[MACE-MPA-0 (machine-learned potential)] Sn2Ge3Si7 in P3m1: elastic constant C44 = 29.48 GPa, Poisson's ratio (Hill average) = 0.297, Vickers hardness (empirical estimate) = 4.995 GPa
[DFT-PBE] ordered Ta0.5Nb0.5N in P-6m2: elastic constant C44 = 224.7 GPa
[SevenNet-l3i5 (machine-learned potential)] RuCuAl4 in R-3m: elastic constant C44 = 18.40 GPa
[SevenNet-l3i5 (machine-learned potential)] ordered Mg0.25Zn0.75SiN2 in R-3m: elastic constant C44 = 27.31 GPa, highest zone-centre vibration of the computed cell = 762.6 cm⁻¹, energy of mixing from ZnSiN2 and MgSiN2 in the R-3m structure = -9.805 meV/atom, Poisson's ratio (Hill average) = 0.355
[SevenNet-l3i5 (machine-learned potential)] In3SbBi2 in P3m1: elastic constant C44 = 9.71 GPa
[PET-OMat-S (machine-learned potential)] TiNbCN in P3m1: elastic constant C44 = 52.34 GPa, Poisson's ratio (Hill average) = 0.310 [expt.: TiNbCN (alloy, Fm-3m): Poisson's ratio = 0.22 (sound velocity)]
[SevenNet-0 (machine-learned potential)] PdCrSb2 in P-3m1: elastic constant C44 = 36.58 GPa, Poisson's ratio (Hill average) = 0.411
[PET-OMat-S+D3(BJ) (machine-learned potential)] BiSbSeTe2 in R3m: elastic constant C44 = 31.30 GPa, Poisson's ratio (Hill average) = 0.285
[PET-MAD-S 1.6 (machine-learned potential)] In2AlPSb2 in P3m1: elastic constant C44 = 22.19 GPa, Poisson's ratio (Hill average) = 0.303, Vickers hardness (empirical estimate) = 3.521 GPa, longitudinal speed of sound in a polycrystal = 4.092 km/s, transverse speed of sound in a polycrystal = 2.174 km/s, elastic Debye temperature = 233.3 K
[DFT-PBE] ordered Hg0.8Zn0.2Te in I-4m2 (remark: doubtful): elastic constant C44 = 19.74 GPa, Poisson's ratio (Hill average) = 0.330, longitudinal speed of sound in a polycrystal = 2.760 km/s, transverse speed of sound in a polycrystal = 1.391 km/s, elastic Debye temperature = 141.5 K
[SevenNet-l3i5 (machine-learned potential)] ScZnAlO4 in R3m: elastic constant C44 = 63.86 GPa, Poisson's ratio (Hill average) = 0.328, longitudinal speed of sound in a polycrystal = 7.864 km/s, transverse speed of sound in a polycrystal = 3.982 km/s, elastic Debye temperature = 595.3 K
[SevenNet-0 (machine-learned potential)] LaGdO2S in P3m1: elastic constant C44 = 57.16 GPa, Poisson's ratio (Hill average) = 0.297
[MACE-MPA-0 (machine-learned potential)] KCuMnS2 in I-4m2: elastic constant C44 = 4.26 GPa, Poisson's ratio (Hill average) = 0.326, longitudinal speed of sound in a polycrystal = 3.495 km/s, transverse speed of sound in a polycrystal = 1.776 km/s, elastic Debye temperature = 212.5 K
[MACE-MPA-0+D3(BJ) (machine-learned potential)] ordered Mg0.2Zn0.8O in R3m: elastic constant C44 = 35.60 GPa, Poisson's ratio (Hill average) = 0.361
[SevenNet-0 (machine-learned potential)] SnSi2CGe2 in P3m1: elastic constant C44 = 26.54 GPa
[PET-MAD-S 1.6 (machine-learned potential)] Al2CTe in R3m: elastic constant C44 = 33.82 GPa
[DFT-PBEsol] ordered Cd0.4Zn0.6S0.6Te0.4 in R3m: elastic constant C44 = 16.28 GPa
[PET-OMAD-S (machine-learned potential)] Ti2ZrCN2 in I4/mmm: elastic constant C44 = 127.7 GPa, Poisson's ratio (Hill average) = 0.235, longitudinal speed of sound in a polycrystal = 8.739 km/s, transverse speed of sound in a polycrystal = 5.145 km/s, elastic Debye temperature = 775.2 K
[PW91] ilmenite-type LiNbO3 in R-3: elastic constant C44 = 21.37 GPa, Poisson's ratio (Hill average) = 0.293, longitudinal speed of sound in a polycrystal = 5.624 km/s, transverse speed of sound in a polycrystal = 3.043 km/s, elastic Debye temperature = 448.4 K [expt.: LiNbO3 (R3c): longitudinal speed of sound = 6570 m/s, Debye temperature = 583 K (4 to 10 K, calorimetric, niobium-rich crystal, heat capacity); LiNbO3 (trigonal, R3c): Poisson's ratio = 0.261 (single crystal, 298 K, Hill average of single-crystal constants, adiabatic, ultrasonic pulse), transverse speed of sound = 3.777 km/s (single crystal, 293 K, Hill average of single-crystal constants, adiabatic, resonance)]
[PET-OMat-S (machine-learned potential)] Li2MgBi in P4/mmm: elastic constant C44 = 21.15 GPa, Poisson's ratio (Hill average) = 0.195, longitudinal speed of sound in a polycrystal = 3.599 km/s, transverse speed of sound in a polycrystal = 2.216 km/s, elastic Debye temperature = 262.9 K
[PET-OMat-S (machine-learned potential)] HfZrN2 in P-6m2: elastic constant C44 = 113.3 GPa, Poisson's ratio (Hill average) = 0.253, longitudinal speed of sound in a polycrystal = 6.404 km/s, transverse speed of sound in a polycrystal = 3.684 km/s, elastic Debye temperature = 533.0 K
[MACE-MPA-0 (machine-learned potential)] Ti3Co3Ge2Si in P-6: elastic constant C44 = 106.7 GPa
[PET-OMAD-S (machine-learned potential)] Hf3CN2 in I4/mmm: elastic constant C44 = 134.6 GPa
[MACE-MPA-0 (machine-learned potential)] Na3Li3Bi2 in P-6m2: elastic constant C44 = 8.55 GPa
[PET-OMat-S (machine-learned potential)] ordered Cd0.5Mg0.375Hg0.125S0.5Se0.5 in P3m1: elastic constant C44 = 14.38 GPa, highest zone-centre vibration of the computed cell = 318.9 cm⁻¹, energy of mixing from CdMgSSe and CdHgSSe in the P3m1 structure = 1.077 meV/atom
[DFT-PBE] AgPb in Pm-3m: elastic constant C44 = 12.95 GPa, Poisson's ratio (Hill average) = 0.436
[MACE-MPA-0 (machine-learned potential)] InBP2 in R3m: elastic constant C44 = 23.90 GPa, Poisson's ratio (Hill average) = 0.358, Vickers hardness (empirical estimate) = 3.391 GPa, longitudinal speed of sound in a polycrystal = 4.882 km/s, transverse speed of sound in a polycrystal = 2.296 km/s, elastic Debye temperature = 292.1 K
[PET-OMAD-S (machine-learned potential)] ScTaC2 in R-3m: elastic constant C44 = 179.9 GPa, Poisson's ratio (Hill average) = 0.200, longitudinal speed of sound in a polycrystal = 7.052 km/s, transverse speed of sound in a polycrystal = 4.320 km/s, elastic Debye temperature = 630.1 K
[SevenNet-0 (machine-learned potential)] ordered Sc0.6In0.4N in R-3m: elastic constant C44 = 76.70 GPa
[PET-OMat-S (machine-learned potential)] ordered Mg0.4Hg0.2Zn0.4Te in R3m: elastic constant C44 = 12.76 GPa
[PET-OMat-S (machine-learned potential)] InAl2As2Sb in P3m1: elastic constant C44 = 29.01 GPa, Poisson's ratio (Hill average) = 0.265, Vickers hardness (empirical estimate) = 4.399 GPa
[PET-MAD-S 1.6 (machine-learned potential)] W2AlN in P63/mmc: elastic constant C44 = 145.4 GPa